First-principles data

| formula | space group | case | method | remark | highest optical phonon frequency at Γ [cm-1] | measured |
|---|---|---|---|---|---|---|
| In2SeS | P-6m2 | - | PBE+D3(BJ) | without LO-TO splitting | 273 | - |
| α-quartz SiO2 | P3221 | -1% biaxial strain in the (0001) plane | BKS (force field) | without LO-TO splitting | 1229 | unstrained SiO2 (P3221): highest zone-centre phonon = 1157 cm⁻¹ (1.5 K, infrared reflectivity fit) |
| tetragonal BaTiO₃ | - | +1% biaxial strain in the (001) plane | DFT (PBEsol) | without LO-TO splitting | 509 | unstrained BaTiO3 (tetragonal perovskite, P4mm): highest zone-centre phonon = 520 cm⁻¹ (powder, 300 K, Raman spectroscopy) |
| CsKF₂ | P4/mmm, tetragonal | - | DFT (PBEsol) | without LO-TO splitting | 205 | - |
| KScTi₂O₆ | Pmm2, orthorhombic | - | SevenNet-l3i5 (machine-learned potential) | without LO-TO splitting | 763 | - |
| Nb₃VC₂ | P3m1, trigonal | - | r2SCAN meta-GGA | without LO-TO splitting | 631 | - |
| KLaO₂ | R3̄m, rhombohedral | +2.4% biaxial strain in the (10-10) plane | DFT-LDA | without LO-TO splitting | 413 | - |
| AlB₂N₃ | P6₃mc, hexagonal | - | DFT-LDA | without LO-TO splitting | 1255 | - |
| SnTi₂O₆ | C222, orthorhombic | - | DFT (PBE) | without LO-TO splitting | 937 | - |
| NbVTi₂Si₄ | Pmmm, orthorhombic | - | PET-MAD-S 1.6 (machine-learned potential) | without LO-TO splitting | 422 | - |
| Sr₂ZrPbO₆ | P4/m, tetragonal | - | MACE-MPA-0 (machine-learned potential) | without LO-TO splitting | 659 | - |
| WMo₂ | P3̄m1, trigonal | +3.6% biaxial strain in the (0001) plane, other dimensions held | DFT (PBEsol) | without LO-TO splitting | 201 | - |